Within HSE06, lead(IV) sulfide (#140) is found to have a p-type Fermi surface complexity factor calculated with the HSE06 hybrid functional of 1.0, a HSE06 hole effective mass along the lightest direction of 0.13 m_e, a maximum effective mass of holes over all directions with the HSE06 hybrid functional of 0.20 m_e, a min[E$_{VB1}$(k) − E$_{VB2}$(k)] for the top two valence bands near the VBM (HSE06) of 0.59 eV, an assured hole Fermi surface complexity factor (HSE06) of 1.0 and an assured HSE06 hole DOS effective mass of 0.17 m_e. Within r2SCAN, InNb$_{6}$Te$_{8}$ (#174) is found to have a cell volume per atom of 24.8 Å³ per atom. Within r2SCAN, the (100) face of face-centered cubic lithium metal (remark: on (100)) is found to have a r2SCAN activation energy for dissociation of adsorbed H$_{2}$O of 0.27 eV, a r2SCAN energy of H$_{2}$O fragments coadsorbed on neighboring sites of -3.09 eV and a transition-state energy E$_{TS}$ for dissociative adsorption of H$_{2}$O (r²SCAN) of -0.388 eV. Within r2SCAN, CaAgZn (C2/m) is found to have a density of 5.42 g/cm3, an energy relative to competing phases of 2 meV atom⁻¹, a cohesive energy of the solid of 2.44 eV atom⁻¹ and a N(E$_{F}$) of 0.55 per eV per atom. Within HSE06+D3, Y$_{2}$SiTe (#166) is found to have a density of 5.33 g/cm3 and an energy relative to competing phases of 40 meV atom⁻¹. Within r2SCAN, the (105) face of TaV$_{3}$C (#62) is found to have a vacuum work function of 4.40 eV. Within r2SCAN+rVV10, CuC$_{6}$O$_{4}$N$_{6}$H$_{4}$ (#12) is found to have a maximum atomic magnetic moment μ$_{max}$ of 0.65 μ_B, a net magnetization of 0.00 T and an energy of the lowest non-ferromagnetic order relative to the ferromagnetic state of -18 meV per magnetic atom. Within r2SCAN, the (102) surface of V2C (Pbcn) is found to have a surface energy γ of 3.20 J/m². Hf$_{4}$GaN$_{2}$ (#63) was studied in r2SCAN, where its shear modulus equals 104 GPa and its Young's modulus E equals 266 GPa. chalcopyrite LiInTe2 (I-42d) was studied in r2SCAN+rVV10, where its cell volume per atom equals 32.7 Å³ per atom. Within HSE06 with spin-orbit coupling, Sr2Cu2ZrS5 (C2/m) is found to have a HSE06 direct–fundamental gap difference including SOC of 0.23 eV and a HSE06 band gap reduction due to spin-orbit coupling of 0.00 eV. Within r2SCAN, Y3GaS6 (Cmc21) is found to have a density of 3.83 g/cm3, an energy relative to competing phases of -7 meV atom⁻¹ and a cohesive energy of the solid of 5.30 eV atom⁻¹. Hf$_{4}$Zr$_{2}$C$_{5}$ (#12) was studied in r2SCAN, where its cell volume per atom equals 13.9 Å³ per atom. ScRh3 (Pm-3m) was studied in r2SCAN, where its cell volume per atom equals 14.8 Å³ per atom. As measured, ScRh3 (Pm-3m) has a volume of 14.83 Å³/atom (diffraction). Sr2MnCl6 (P21/c) was studied in r2SCAN+U+rVV10, where its bulk modulus B$_{0}$ equals 31 GPa. Within r2SCAN, SrTe$_{2}$ (#140) is found to have an area-weighted mean surface energy from the Wulff construction of 0.42 J/m², a relative area of the most exposed facet family in the Wulff construction of 56 %, a Wulff shape flatness of 1.151, an elongation of the Wulff polyhedron of 1, an equilibrium crystal shape (ECS) sphericity Ψ of 0.93 and a formation energy of a 5 nm nanoparticle of -1.219 eV atom⁻¹.